Benchmark for hexagonal chlorapatite Ca5(PO4)3Cl

Volume
- calculated, DFT (r2SCAN): 12.97 Å³/atom
- experiment: 12.80 Å³/atom (diffraction)

Density
- calculated, DFT (r2SCAN): 3.17 g/cm³
- experiment: 3.178 g/cm³ (chlorapatite, 298 K, X-ray diffraction)
- experiment: 3.181 g/cm³ (chlorapatite, hexagonal, measured specific gravity)